Simulation summary

crystal & space group & system & theory & volume [Å³ per atom] & experimental value \\
\hline
Xe (xenon) & P63/mmc, hexagonal & - & rVV10 & 54 & - \\
In2AsSb & Ima2, orthorhombic & - & DFT (r2SCAN) & 32 & - \\
Mo3Te4 & R-3, rhombohedral & (11-20) in-plane biaxial strain of +0.8% & r²SCAN0 & 26 & unstrained Mo3Te4 (R-3): volume = 24.94 Å³/atom (293 K, diffraction) \\
CdAuY2 & Fm-3m, cubic & - & rev-vdW-DF2 & 24 & - \\
Ru2TaMg & P4/mmm, tetragonal & - & hybrid DFT (HSE06) & 15 & - \\
ZnSbP & R3m, rhombohedral & - & DFT-PBEsol & 20 & - \\
Au5Mn2 & C2/m, monoclinic & spins antiparallel between neighbouring (010) planes & DFT (r2SCAN) & 17 & Au5Mn2 (C2/m): volume = 16.67 Å³/atom (diffraction) \\
GaAlHgNi3 & Pmmm, orthorhombic & (001) in-plane biaxial strain of -0.5% & DFT (r2SCAN) & 13 & - \\
AgCaGe & P63/mmc, hexagonal & - & PET-OMat-S (machine-learned potential) & 22 & - \\
chalcopyrite cadmium germanium diphosphide & I-42d, tetragonal & - & hybrid DFT (HSE06) & 22 & volume = 22.15 Å³/atom (diffraction) \\
Sn6AuAg2Ni3Pd3 & R3, rhombohedral & - & r²SCAN+rVV10 & 18 & - \\
BiAg2LaS4 & P2/m, monoclinic & - & DFT (r2SCAN) & 23 & - \\